Computed values

Within Stillinger-Weber (force field), Hg4SeTe3 (I-42m) is found to have a volume per atom of 32 Å^3/atom.
InBAsBi (R3m) was studied in DFT-PBE, where its density of states within about 0.2 eV of the Fermi energy equals 0.079 states/eV per atom.
When Co (P63/mmc) is measured, the bulk modulus is 181.5 GPa. Co (Fd-3m) was studied in PET-OMat-S (machine-learned potential), where its compression modulus equals 173 GPa.
Within DFT-PBEsol, LiIn3 (Pm-3m) (remark: doubtful) is found to have an average v_F of 10.72 10⁵ m/s.
Experimentally, VRu (Pm-3m) has a = 3 Å (diffraction). B2 VRu (Pm-3m) was studied in DFT-PBEsol, where its mass density equals 9.623 g/cm3, its average nearest-neighbor distance ⟨d_NN⟩ equals 2.573 angstrom, its lattice parameter a equals 2.971 angstrom and its mean distance d_avg of the 8 nearest atoms from the V site equals 2.573 angstrom.
PdAuSn8 (C222) was studied in DFT-PBE, where its compression modulus equals 54 GPa.
In3AlB2N6 (Cm) (2.5 GPa) was studied in SevenNet-l3i5 (machine-learned potential), where its volume per atom equals 11 Å^3/atom.
ScMo2Cr (P2/m) was studied in MACE-MPA-0 (machine-learned potential), where its volume per atom equals 16 Å^3/atom.
TaNbN2 (P3m1) was studied in DFT-PBE, where its volume per atom equals 13 Å^3/atom.
Within LDA+SOC, PrN (Fm-3m) is found to have a DOS at E_F of 4.867 states/eV per atom, an average v_F of 0.505 10⁵ m/s and a largest local magnetic moment (spin contribution) of 1.698 μB.
YAlO3 (R-3c) was studied in PET-OMat-S (machine-learned potential), where its lowest zone-centre optic mode frequency (negative when imaginary) equals 35.82 cm^-1.
PbSi3C2Ge2 (Pm) was studied in DFT-PBEsol, where its volume per atom equals 17 Å^3/atom.